Computed values

DFT (PBEsol) run on 3C-SiC (space group F-43m) finished: theoretical minimum direct energy gap = 4.423 eV; vs lab value: smallest direct gap = 6.0 eV (3C, 298 K)
LAK run on Co2Al5 (space group P6_3/mmc) finished: density of states within about 0.4 eV of the Fermi energy = 0.242 states/eV per atom
DFT (PBE) run on MgAu2Al (10-10) (space group P6_3/mmc), film 11.5 angstroms in thickness finished: surface energy γ = 1.27 J/m²
DFT (PBEsol) run on AuInSe2 (11-20) (space group R3m), film 6.5 angstroms in thickness finished: theoretical minimum direct energy gap = 0.360 eV
DFT (PBE) run on delafossite PdCoO2 (space group R-3m) finished: a-axis length = 2.861 Å, lattice parameter c = 17.83 Å, calculated density = 7.777 g/cm^3, mean NN distance = 1.936 Å, shortest interatomic contact = 1.912 Å; vs lab value: a = 2.831, c = 17.746 Å (delafossite 3R, hexagonal setting, powder X-ray diffraction)
LAK run on Hf5CN4 (space group Immm), neutral Hf vacancy (site 2 of 3), 30-atom cell finished: density of states within about 0.4 eV of the Fermi energy = 0.215 states/eV per atom
rev-vdW-DF2 run on MoReS4 (space group Pmma) finished: formation energy = -0.80 eV atom⁻¹
DFT (PBE) run on TaSTe (space group I-4m2), point defect V_{Ta} (q = 0), 24-site supercell, all Δμ = 0 relative to the elemental phases (remark: doubtful: it includes the strain energy of another functional's geometry) finished: formation enthalpy = 2.03 eV
r²SCAN+D3(BJ) run on KH (space group Fm-3m), (001) surface, 5.6 Å film (remark: doubtful: the cell, or its vacuum, may be too small for this result) finished: electron affinity χ = 0.38 eV
DFT (PBE) run on InGaAl2S6 (010) (space group Cm), film 5.5 angstroms in thickness finished: IP = 5.84 eV
DFT (PBEsol) run on rutile SnO2 (space group P42/mnm), (110) surface, 13.5 Å film finished: electron affinity χ = 6.70 eV; vs lab value: SnO2 (P42/mnm): electron affinity = 4.9 eV
PBE+D3(BJ) run on HfTe2 (space group P-3m1), sheet, 2 layers finished: work function Φ = 4.76 eV
MACE-MPA-0+D3(BJ) (machine-learned potential) run on BaPbZr2O6 (space group P4/mmm) finished: formation energy = -3.04 eV atom⁻¹
rev-vdW-DF2 run on hexagonal GaS, isolated sheet, 4L finished: IP = 5.91 eV; vs lab value: GaS (P63/mmc): ionisation energy = 6.5 eV (ultraviolet photoemission in ultrahigh vacuum)
hybrid DFT (HSE06) run on WMoSe3Te (space group C2/m) finished: theoretical minimum direct energy gap = 1.549 eV
AM05 run on InAlGa3N5 (space group P2/m) (remark: doubtful: it includes the strain energy of another functional's geometry) finished: mixing energy relative to InAl4N5 and InGa4N5 in the R-3m structure = 11.86 meV per atom